Q: What does r2SCAN+D3(BJ) give for an ultrathin sheet of InGa2Se3 (Cm) (2L) (remark: doubtful)?
A: The electron affinity (EA) is 3.96 eV.

Task: estimate the DFT-PBE result for a (010)-oriented surface of Ta2O5 (Cmmm) (6.6-Å-thick slab).
Answer: electron affinity (EA) 3.70 eV
In experiments on Ta2O5 (phase not stated), the electron affinity is 3.3 eV.

Task: estimate the rev-vdW-DF2 result for an ultrathin sheet of SrBiS2F.
Answer: electron affinity (EA) 4.47 eV

Task: estimate the optB88-vdW result for an ultrathin sheet of ordered PtSe1.25S0.75 (remark: doubtful).
Answer: electron affinity (EA) 4.60 eV

Task: estimate the PBE+D3(BJ) result for an ultrathin sheet of PtSSe (P21/m) (2L).
Answer: electron affinity (EA) 4.67 eV

Task: estimate the AM05 result for a (001)-oriented surface of AlSc2N3 (Immm) (18.5-Å-thick slab).
Answer: electron affinity (EA) 2.65 eV

Q: What does r2SCAN+D3(BJ) give for a (110)-oriented surface of Na3Cl2Br (I4/mmm) (11.4-Å-thick slab)?
A: The electron affinity (EA) is 1.28 eV.

Q: What does DFT-HSE06 give for a neutral Te-on-W antisite in a sheet of WTe2 (36-atom cell)?
A: The electron affinity (EA) is 4.29 eV.

Q: What does DFT-r2SCAN give for a (010)-oriented surface of In3Ga3Sb2As4 (Cm) (19.2-Å-thick slab)?
A: The electron affinity (EA) is 4.19 eV.

Q: What does DFT-r2SCAN give for an ultrathin sheet of GeSb2Te4 (R3m) (2L) (remark: doubtful)?
A: The electron affinity (EA) is 5.12 eV.

Q: What does DFT (LDA) give for the (110) surface of AlInGaPSb2 (C2221) (17.2 Å film)?
A: The electron affinity (EA) is 3.90 eV.

Q: What does DFT-HSE06 give for an ultrathin sheet of InTaS2Se2 (Pm) (2L) (remark: doubtful)?
A: The electron affinity (EA) is 5.42 eV.

Q: What does DFT-r2SCAN give for a (010)-oriented surface of NaCdSb (Pnma) (7.1-Å-thick slab)?
A: The electron affinity (EA) is 3.55 eV.

Task: estimate the DFT-r2SCAN result for a (110)-oriented surface of zinc-blende AlP (F-43m) (7.8-Å-thick slab).
Answer: electron affinity (EA) 4.21 eV

Q: What does SCAN give for a slab cut parallel to the (111) plane of Li2Te (ca. 11 Å thick, outermost lithium exchanged for sodium)?
A: The electron affinity (EA) is 0.84 eV.

Q: What does DFT-PBE give for the (11-20) surface of In5PAs2Sb2 (R3m) (8.9 Å film)?
A: The electron affinity (EA) is 4.03 eV.

Q: What does DFT-r2SCAN give for a (010)-oriented surface of ordered Ge0.5Si0.5O2 (Cmmm) (6.1-Å-thick slab)?
A: The electron affinity (EA) is 5.11 eV.

Task: estimate the DFT-HSE06 result for a (11-20)-oriented surface of CdInAlO4 (R3m) (8.4-Å-thick slab).
Answer: electron affinity (EA) 4.32 eV

Task: estimate the PBE0@PBE result for a (110)-oriented surface of HfSnS4 (Imma) (5.2-Å-thick slab).
Answer: electron affinity (EA) 4.09 eV

Q: What does HSE06@PBE give for an ultrathin sheet of orthorhombic GeS (4L)?
A: The electron affinity (EA) is 3.35 eV.
As measured, GeS (Pnma) has an electron affinity of 4.11 eV (photoemission ionisation energy minus band gap).

Task: estimate the PBE+D3(BJ) result for an ultrathin sheet of Mg2H2O3 (P-3m1) (layer count 1).
Answer: electron affinity (EA) 1.09 eV

Q: What does PBE+D3 give for a sheet of Ga4TeSe3 (Cm) (1 layer) (remark: doubtful)?
A: The electron affinity (EA) is 3.70 eV.

Q: What does DFT-PBEsol give for the (10-10) surface of SnSiGe2 (P63mc) (10.7 Å film, hydrogen-capped)?
A: The electron affinity (EA) is 3.96 eV.

Q: What does DFT-HSE06 give for the (11-20) surface of InBNP (R3m) (5.1 Å film)?
A: The electron affinity (EA) is 4.73 eV.

Q: What does PBEsol+D3(BJ) give for the (010) surface of Ga3AsSb2 (Imm2) (19.3 Å film)?
A: The electron affinity (EA) is 4.26 eV.

Q: What does DFT-HSE06 give for a (010)-oriented surface of Ga3PAs2 (Imm2) (18.0-Å-thick slab)?
A: The electron affinity (EA) is 3.70 eV.

Q: What does DFT (LDA) give for a (110)-oriented surface of MgSnS2 (P4/mmm) (5.6-Å-thick slab)?
A: The electron affinity (EA) is 3.53 eV.

Q: What does rev-vdW-DF2 give for an ultrathin sheet of BAs (P-6m2) (3L)?
A: The electron affinity (EA) is 4.37 eV.

Q: What does DFT-PBEsol give for the (010) surface of HfTiO4 (P21212) (7.6 Å film)?
A: The electron affinity (EA) is 3.90 eV.

Task: estimate the DFT (LDA) result for a slab cut parallel to the (110) plane of BP (film thickness ~8 Å).
Answer: electron affinity (EA) 5.44 eV

Q: What does DFT-r2SCAN give for a (100)-oriented surface of LaCuOSe (P4/nmm) (4.0-Å-thick slab)?
A: The electron affinity (EA) is 2.63 eV.

Q: What does HSEsol give for a slab cut parallel to the (110) plane of Ge2N2O (ca. 9 Å thick, outermost nitrogen exchanged for antimony)?
A: The electron affinity (EA) is 4.45 eV.